{"formula": "alpha-SnS", "sg": "Pnma, orthorhombic", "xc": "r2SCAN+rVV10", "shear modulus [GPa]": 22, "Young's modulus [GPa]": 54, "experimental value": "shear modulus 23.1 GPa (at room temperature, from the speeds of sound, on a sintered polycrystal), Young's modulus 39.6 GPa (ultrasonic pulse echo)"}
{"formula": "Hf₉N₁₀", "sg": "P1̄, triclinic", "xc": "r2SCAN", "shear modulus [GPa]": 169, "Young's modulus [GPa]": 416}
{"formula": "ScPt₅Si", "sg": "P4/mmm, tetragonal", "xc": "PBEsol", "shear modulus [GPa]": 97, "Young's modulus [GPa]": 254}
{"formula": "ZnHPTeO₆", "sg": "P2₁, monoclinic", "xc": "r2SCAN+D4", "shear modulus [GPa]": 27, "Young's modulus [GPa]": 69}
{"formula": "Mn₃Co₂Te", "sg": "Cmcm, orthorhombic", "xc": "r2SCAN", "shear modulus [GPa]": 52, "Young's modulus [GPa]": 132}
{"formula": "β-Zn(OH)Cl", "xc": "r2SCAN+rVV10", "shear modulus [GPa]": 14, "Young's modulus [GPa]": 39}
{"formula": "Fe₂Si", "sg": "P3̄m1, trigonal", "xc": "r2SCAN", "shear modulus [GPa]": 149, "Young's modulus [GPa]": 371}
{"formula": "FeNi₂", "sg": "Immm, orthorhombic", "xc": "r2SCAN", "shear modulus [GPa]": 85, "Young's modulus [GPa]": 225}
{"formula": "PbICl", "sg": "Pnma, orthorhombic", "xc": "r2SCAN+rVV10", "shear modulus [GPa]": 12, "Young's modulus [GPa]": 32}
{"formula": "KZr₂O₂N", "sg": "P3̄m1, trigonal", "xc": "r2SCAN", "shear modulus [GPa]": 76, "Young's modulus [GPa]": 194}
{"formula": "Y₂Pt", "sg": "Pnma, orthorhombic", "xc": "r2SCAN", "shear modulus [GPa]": 24, "Young's modulus [GPa]": 66}
{"formula": "Ti4Ge4Sb3Te", "sg": "P4/nmm", "xc": "r2SCAN+rVV10", "shear modulus [GPa]": 64, "Young's modulus [GPa]": 149}